Calculations on Ga3PAsSb (space group P3m1) with GGA-PBE yield a volume of 24.8 Å³ per atom. Calculations on rhombohedral ordered Sc0.5In0.5N (space group R-3m) with GGA-PBE yield a volume of 12.4 Å³ per atom. With GGA-PBE, we obtain for tetragonal ordered PbZr0.5Ti0.5O3 (space group P4/mmm) a volume of 13.8 Å³ per atom. With GGA-PBEsol, we obtain for gamma′-Fe4C a volume of 10.3 Å³ per atom. Calculations on GeSc2Se2Te2 (space group Imm2) with GGA-PBE yield a volume of 26.7 Å³ per atom. Calculations on cubic Os2RbC6 (space group Fd-3m) with r2SCAN+rVV10 yield a volume of 18.8 Å³ per atom. Calculations on tetragonal TeMoO6 (space group P4/mbm) (under 5 GPa) with CHGNet 0.3.0 (machine-learned potential) yield a volume of 13.1 Å³ per atom. With LDA, we obtain for tetragonal In2Te5 (diindium pentatelluride) (space group I4/m) a volume of 32.8 Å³ per atom. In experiments on In2Te5 (C2/c), the volume is 35.19 Å³/atom (diffraction).